Computed values

Task: estimate the PBEsol result for rhombohedral ZnMgO$_2$ (R$\bar{3}$m, #166) ((0001) in-plane biaxial strain of +1.6%).
Answer: theoretical band-gap energy 2.44 eV
Experimentally, Mg0.5Zn0.5O (alloy) has a band gap of 4.5 eV (film, metastable solid solution).

Q: What does LDA (VWN) give for cubic CsPbBr3 (Pm-3m)?
A: The electron effective mass m* is 0.20 m_e.

Q: What does PBE give for wurtzite GaSb (P63mc)?
A: The lowest zone-centre optic mode frequency (negative when imaginary) is 39.06 cm^-1.

Q: What does PBE give for an ultrathin sheet of Nb$_2$CS$_2$ (uniaxial strain of +3% parallel to the shortest primitive vector)?
A: The density of states N(E) averaged over approximately E$_F$ ± 0.2 eV is 0.293 states/eV per atom.

Task: estimate the AM05 result for MgMn (Pm-3m) (on the lattice of LiMg).
Answer: density of states N(E) averaged over approximately E$_F$ ± 0.2 eV 0.840 states/eV per atom, mean Fermi velocity ⟨v$_F$⟩ 4.501 10⁵ m/s, spin polarization near the Fermi level -57.07 % and largest atomic spin magnetic moment 3.854 μ_B

Task: estimate the PET-MAD-S 1.6 (machine-learned potential) result for orthorhombic SiO$_2$ (Pna2$_1$, #33) (-1.5% uniaxial strain parallel to [001]).
Answer: mean atomic volume 14.5 Å3/atom
In the lab, unstrained SiO2 (P3221) shows a volume of 12.56 Å³/atom (diffraction).

Task: estimate the rev-vdW-DF2 result for rhombohedral CrBr$_3$ (R$\bar{3}$, #148) (-1% uniaxial strain parallel to [1$\bar{1}$00]).
Answer: net spin moment 0.75 μB per atom
When unstrained CrBr3 (R-3) is measured, the saturation moment per atom is 0.7725 μB (SQUID magnetometry).

Q: What does revPBE give for orthorhombic B$_3$N$_2$P (Imm2, #44) (remark: doubtful: it includes the strain energy of another functional's geometry)?
A: The ΔH$_f$ is -0.41 eV/atom.